ZnCo$_3$Y$_4$ (Pmm2, orthorhombic), +0.5% biaxial strain parallel to (010); r2SCAN (remark: doubtful: it relaxed to a cell whose proportions differ from the given one's by over 8%); cell volume per atom 22 Å³/atom
Sc$_2$Mg$_2$O$_5$ (P6$_3$/mmc, hexagonal), uniaxial [1-100] strain of -4.5%; LDA; theoretical smallest direct gap 3.311 eV
Zn$_2$CdSTe$_2$ (C222, orthorhombic), +1% biaxial strain parallel to (001); PBEsol; D(E) averaged from about 0.2 eV below to about 0.2 eV above E$_F$ 0.021 states/eV per atom; strain-induced change in total energy 1.189 meV/atom; ⟨σ$_∥$⟩ (tension positive) 0.783 GPa
Cd$_4$CsN$_2$As (P4/mmm, tetragonal); PET-MAD-S 1.6 (machine-learned potential); elastic stiffness coefficient c$_{44}$ 2.94 GPa; Hill-averaged Poisson ratio 0.345
VNi$_2$CuS$_4$ (P-42m, tetragonal); N12 (remark: doubtful: the average over energy may be far from the value at the Fermi level itself, and can even change the other way); D(E) averaged from about 0.2 eV below to about 0.2 eV above E$_F$ 0.834 states/eV per atom
AgGaS$_2$ (silver gallium disulfide) (P3m1, trigonal), uniaxial [11-20] strain of -1.5%; r2SCAN (remark: doubtful: the cells may differ in a second way, such as a distortion that only some of them made, so their differences needn't come from the stated change); conduction-band effective mass 0.36 m0
Al$_5$Ni$_4$Ru (P3m1, trigonal), at 2 gigapascals; r2SCAN; cell volume per atom 13 Å³/atom
Hf3RuRh2 (P4/mmm); PBEsol; cell volume per atom 17 Å³/atom
Sn$_2$Ni$_3$Cu$_2$ (Cm, monoclinic), +4.5% [100]/[010] shear strain; r2SCAN; mean nearest-neighbour distance 2.451 angstrom; minimum first-shell coordination distance d$_{min}$ of Ni 2.403 angstrom; longest center-to-vertex distance in the Ni coordination polyhedron 2.693 angstrom
CrLi$_2$I$_4$ (C2/m, monoclinic); SevenNet-l3i5 (machine-learned potential); cell volume per atom 31 Å³/atom
SnHgSr$_2$ (P4/mmm, tetragonal), P4/mmm ordering, 67% unlike pairs; PBEsol; D(E) averaged from about 0.4 eV below to about 0.4 eV above E$_F$ 0.442 states/eV per atom; relative energy vs. Fm-3m ordering 52.16 meV/atom
Pb$_3$Ge$_2$O$_7$ (R-3c, rhombohedral); r2SCAN (remark: doubtful: it includes the strain energy of another functional's geometry); heat of formation -1.6 eV/atom
AuSrAs (P-6m2, hexagonal), biaxially strained by +2.4% in the (0001) plane, cell otherwise fixed; LDA; D(E) averaged from about 0.2 eV below to about 0.2 eV above E$_F$ 0.215 states/eV per atom; mean carrier speed at the Fermi energy 3.747 10⁵ m/s; strain-induced change in total energy 18.01 meV/atom; ⟨σ$_∥$⟩ (tension positive) 4.846 GPa
VHf$_8$ (I4/mmm, tetragonal); PET-OMat-S (machine-learned potential); cell volume per atom 21 Å³/atom
MgCu4Sn-type Ni$_4$YMg, uniaxial [110] strain of +2%; MS2; theoretical E$_{gap}$ 0.0 eV
L12 TiPd3 (Pm-3m), -3% biaxial strain in the (111) plane; r2SCAN; cell volume per atom 14 Å³/atom [measured: unstrained TiPd3 (Pm-3m): volume 13.94 Å³/atom (diffraction)]
NiCu$_3$Ru$_2$W$_2$ (Fmmm, orthorhombic); r2SCAN-L; D(E) averaged from about 0.4 eV below to about 0.4 eV above E$_F$ 0.746 states/eV per atom
Cu5Zn2Ga (I4/mmm), +3.6% uniaxial strain along [110], other dimensions held; r2SCAN; mean nearest-neighbour distance 2.576 angstrom; minimum first-shell coordination distance d$_{min}$ of Zn 2.575 angstrom; longest center-to-vertex distance in the Zn coordination polyhedron 2.763 angstrom
HfCdCu$_2$Se$_4$ (I-42m, tetragonal), uniaxial [001] strain of -0.5%; MACE-MPA-0 (machine-learned potential); strain-induced change in total energy 0.060 meV/atom; uniaxial stress (tension positive) -0.148 GPa
Sr4AsBr5 (C2/m); r2SCAN; conduction-band effective mass 0.51 m0
Pb$_2$Ba (P6/mmm, hexagonal); WC; D(E) averaged from about 0.2 eV below to about 0.2 eV above E$_F$ 0.629 states/eV per atom; mean carrier speed at the Fermi energy 5.792 10⁵ m/s
Al$_4$Co$_5$Ge (P4/mmm, tetragonal), spins antiparallel between neighbouring (110) planes; PBEsol; cell volume per atom 11 Å³/atom
NiK$_2$H$_4$ (I4/mmm, tetragonal), +0.75% [001]/[100] shear strain; HSE06; mean nearest-neighbour distance 1.892 angstrom; minimum first-shell coordination distance d$_{min}$ of Ni 1.534 angstrom; longest center-to-vertex distance in the Ni coordination polyhedron 1.534 angstrom
Li$_2$HCl (R-3m, rhombohedral), +3% biaxial strain parallel to (0001); PBEsol; theoretical smallest direct gap 3.772 eV